formula & space group & method & mean atomic volume [Å^3/atom] & observed \\
\hline
La₂ThGeNb₂O₁₂ & C2/c & r²SCAN & 13.6 & - \\
WSiP₃ & P6₃/mmc & rev-vdW-DF2 & 18.0 & - \\
AgGeSbSe3 & P21/c & r²SCAN & 27.8 & - \\
Cu₇LaO₁₂ & Im-3 & r²SCAN+U & 9.7 & - \\
Zn₂P₂O₇ & P-1 & HSE & 11.4 & Zn2P2O7 (C2/c): volume 11.02 Å³/atom (350 K, diffraction) \\
cubic double perovskite NbAlSr₂O₆ & - & r²SCAN & 11.8 & - \\
BeSi₂CN₂ & I-4m2 & r²SCAN+rVV10 & 8.9 & - \\
CdMg₄Sb₁₀ & I4₁ & r²SCAN+rVV10 & 30.8 & - \\
LiN₃ & C2/m & r²SCANh & 10.7 & - \\
Zn₂PI & I-42d & r²SCAN+rVV10 & 25.2 & - \\
RuLuSi₃ & Cmmm & r²SCAN & 17.3 & - \\
Bi₂La₃Te₃ & P4/nmm & GGA-PBEsol & 32.0 & - \\
PoTe & P3221 & r²SCAN+rVV10 & 35.8 & - \\
Al₃Os₃Ge₂ & P4/mmm & r²SCAN & 14.0 & - \\
TaC & P63/mmc & r²SCAN+rVV10 & 11.1 & TaC (Fm-3m): volume 11.04 Å³/atom (diffraction) \\
CaC2-type BaO₂ & - & r²SCAN & 16.6 & volume 16.52 Å³/atom (diffraction) \\
SnHgCu₂Se₄ & P-42₁m & r²SCAN+rVV10 & 24.4 & SnHgCu2Se4 (I-42m): volume 24.25 Å³/atom (diffraction) \\
PtFeKO₄ & Pmmn & r²SCAN+U & 14.5 & - \\
Sn₃CuBiTe₅ & P3m1 & r²SCANh & 31.2 & - \\
HfMnBi₂O₆ & R3 & r²SCAN+U & 14.1 & - \\
Sc₁₄LiNa₆As₇S₁₄ & R-3 & r²SCAN+rVV10 & 20.2 & - \\
Sc₂Y₂BaLi₂Te₆ & R-3m & HSE & 27.9 & - \\
Nb₄MgLi₂O₈ & P2/m & r²SCAN & 10.3 & - \\
Hf3Si & Pm-3n & r²SCAN & 19.4 & - \\